First-principles data

Formula & Symmetry & System & Method & Calculated band gap Eg [eV] & experiment \\
\hline
InSb2S & P-1 & on the lattice of InSb2Se & B3PW91 & 1.36 & - \\
Ta4N3 & No. 139 & +0.8% strain applied along the [001] axis & LDA & 0.00 & - \\
AuInBa2As2 & No. 187 & - & GGA-PBEsol & 0.00 & - \\
Sn3ZrTe5Se3 & No. 1 & - & HSE06 & 0.00 & - \\
caesium iodate & No. 160 & - & HSE06 & 4.55 & band gap 4.2 eV (powder) \\
ordered Hf0.5Zr0.5TaSi & No. 42 & - & GGA-PBEsol & 0.00 & - \\
ordered Ga0.5Al0.5P0.5As0.5 & No. 160 & -2% strain applied along the [0001] axis & SCAN0 & 2.84 & - \\
MgRaPH & No. 156 & -0.5% biaxial strain parallel to (0001) & AK13 & 3.24 & - \\